DFT results

With r²SCAN, we obtain for Sr₂MnCuSi₂ (space group P4/nmm, tetragonal) a total magnetic moment per atom of 0.0 μB/atom.

Experiment gives LiMoN2 (R3) a formation enthalpy of -390 kJ/mol (high-temperature calorimetry). Calculations on LiMoN₂ (space group R3m, rhombohedral) with r²SCAN yield a formation energy from the elements of -0.6 eV atom⁻¹.

With r²SCAN, we obtain for Ba2SrSb2 (space group P3m1) a cell volume per atom of 43 Å3/atom.

With HSE, we obtain for NaLiZr2S5 (space group C2/m) a calculated direct gap Eg^dir of 2.14 eV.

Experiment gives CdTe (F-43m) a density of 5.86 g/cm³ (300 K). Experiment gives CdTe (ZnS type, F-43m) a cohesive energy of 99 kcal/mol (atomization enthalpy at 298 K, thermochemical cycle). Calculations on CdTe (space group P4₂/mnm, tetragonal) with r²SCAN+rVV10 yield a D_calc of 5.47 g/cm³ and a cohesive energy of 2.38 eV atom⁻¹.

Calculations on TlHgCl₃ (space group Pnma, orthorhombic) with r²SCAN+rVV10 yield a formation energy from the elements of -1.0 eV atom⁻¹.

Calculations on Co2V2O7 (space group Fdd2) with r²SCAN+U yield a calculated direct gap Eg^dir of 2.38 eV.

With r²SCAN, we obtain for Ba2SrCl6 (space group Immm) a calculated direct gap Eg^dir of 5.96 eV.

Calculations on Cd₄GeSe₆ (space group Cc, monoclinic) with HSEsol yield a formation energy from the elements of -0.6 eV atom⁻¹.

Calculations on TlAgF₆ (space group P1̄, triclinic) with r²SCAN yield a formation energy from the elements of -1.5 eV atom⁻¹.

With r²SCAN, we obtain for LaZrSb (space group I4/mmm, tetragonal) a D_calc of 6.88 g/cm³, an energy relative to the most stable decomposition products of 71 meV per atom, a cohesive energy of 5.01 eV atom⁻¹ and a N(EF) of 0.78 per eV per atom.

With PBEsol, fully quasi-harmonic, we obtain for AlCrO₃ (space group R3̄, rhombohedral) a mean linear thermal expansion coefficient at 300 K (full QHA, PBEsol) of 5.7 ppm/K.

As measured, Bi2O3 (bismite, P21/c) has a density of 9200 kg/m³ (298 K). With optB86b-vdW, we obtain for Bi₂O₃ (space group P4/nmm, tetragonal) a D_calc of 9.80 g/cm³ and an energy relative to the most stable decomposition products of 95 meV per atom.

Calculations on Bi₂HgSe₄ (space group C2/m, monoclinic) with r²SCAN+rVV10 yield a total magnetic moment per atom of 0.0 μB/atom.

Experimentally, PdSeO3 (P21/m) has an optical gap of 2.71 eV (nanostructure, 2 layers, UV-vis absorption). Calculations on PdSeO₃ (space group C2/m, monoclinic) with HSE06+D3 yield a calculated band gap of 2.5 eV.

Calculations on BaFe3O6 (space group C2/m) with r²SCAN+U yield a largest atomic magnetic moment of 3.94 Bohr magnetons, a magnetization of 0.00 T and a ferromagnetic stabilization energy relative to the lowest competing magnetic order of -8 meV per magnetic atom.